Calculated properties

RPBE+D3 predicts that P4S3Se3 [Cm] (remark: doubtful) has a density of states within about 0.2 eV of the Fermi level of 0.096 states/eV per atom.
BLYP predicts that NiCuAl<sub>2</sub> [P4mm] (same cell size and shape as PtCuAl<sub>2</sub>) has a density of states within about 0.2 eV of the Fermi level of 0.484 states/eV per atom and a mean Fermi velocity of 6.754 10⁵ m/s.
Measurements on HfN (Fm-3m) find a shear modulus of 202 GPa (cubic), a Young's modulus of 498 GPa (rock salt, orientation average from single-crystal elastic constants), a C11 of 679 GPa (295 K, neutron scattering) and a C12 of 119 GPa (295 K, neutron scattering). AM05 predicts that rock-salt HfN [Fm-3m] has a density of states within about 0.2 eV of the Fermi level of 0.293 states/eV per atom, a mean Fermi velocity of 11.31 10⁵ m/s, a shear modulus (Hill average) of 167.8 GPa, a Young's modulus (Hill average) of 420.9 GPa, an elastic constant C11 of 629.2 GPa and an elastic constant C12 of 114.0 GPa.
LAK gives Y2FeAlO6 [Fm-3m] a density of states within about 0.2 eV of the Fermi level of 0.425 states/eV per atom, a spin polarisation near the Fermi level of -100 % and a largest spin moment on one atom of 0.883 μB.
r²SCAN predicts that MoAl [Cmmm] (+4.5% axial strain along [100] at fixed cross-section) has a density of states within about 0.2 eV of the Fermi level of 0.607 states/eV per atom and a uniaxial stress, positive in tension of 11.33 GPa.
r²SCAN predicts that SrCaTa<sub>2</sub>O<sub>6</sub> [I-42m] has a density of states within about 0.2 eV of the Fermi level of 0.267 states/eV per atom.
GGA-PBE gives a nanosheet of ReMoO<sub>6</sub> a density of states within about 0.2 eV of the Fermi level of 0.174 states/eV per atom.
GGA-PBE gives Cr<sub>4</sub>MoCAs<sub>4</sub> [P3m1] (same cell size and shape as W<sub>4</sub>MoCAs<sub>4</sub>) a density of states within about 0.2 eV of the Fermi level of 0.801 states/eV per atom, a spin polarisation near the Fermi level of 4.29 % and a largest spin moment on one atom of 2.923 μB.
optB86b-vdW predicts that MnCoAsBr [P3m1] (at 4 GPa) has a density of states within about 0.2 eV of the Fermi level of 0.681 states/eV per atom, a mean Fermi velocity of 2.314 10⁵ m/s, a spin polarisation near the Fermi level of -22.16 % and a largest spin moment on one atom of 2.834 μB.
optB88-vdW gives V<sub>2</sub>W<sub>2</sub>CN<sub>3</sub> [Pmm2] (-1% (001) biaxial strain) a density of states within about 0.2 eV of the Fermi level of 0.305 states/eV per atom, an energy relative to the unstrained cell of 5.011 meV/atom and a mean in-plane stress, positive in tension of -8.227 GPa.
GGA-PBEsol predicts that Pt<sub>3</sub>Zn<sub>3</sub>Sn<sub>2</sub> [P-6m2] (+3% (0001) biaxial strain) (remark: doubtful) has a density of states within about 0.2 eV of the Fermi level of 0.408 states/eV per atom.
LAK predicts that ordered Sn<sub>0.5</sub>Ge<sub>0.5</sub> [Pmma] (uniaxial strain ∥ [100]: +0.8%) (remark: doubtful) has a density of states within about 0.2 eV of the Fermi level of 0.059 states/eV per atom.
GGA-PBEsol predicts that NiAs2 [Fm-3m] (+1% uniaxial strain along [110]) has a density of states within about 0.2 eV of the Fermi level of 0.299 states/eV per atom, a mean Fermi velocity of 5.499 10⁵ m/s, an energy relative to the unstrained cell of 0.426 meV/atom and a uniaxial stress, positive in tension of 0.826 GPa.
GGA-PBE predicts that CoNiGeSi [Pmmm] has a density of states within about 0.2 eV of the Fermi level of 0.588 states/eV per atom and a mean Fermi velocity of 4.588 10⁵ m/s.
r²SCAN predicts that NaLaPb<sub>2</sub>O<sub>6</sub> [P4/mmm] (remark: doubtful) has a density of states within about 0.2 eV of the Fermi level of 0.032 states/eV per atom.
LDA predicts that FeCo<sub>2</sub>Ni<sub>3</sub> [P2/m] (+0.5% (001) biaxial strain) has a density of states within about 0.2 eV of the Fermi level of 1.101 states/eV per atom, a spin polarisation near the Fermi level of -60.84 %, a largest spin moment on one atom of 2.405 μB, an energy relative to the unstrained cell of 0.805 meV/atom and a mean in-plane stress, positive in tension of 2.629 GPa.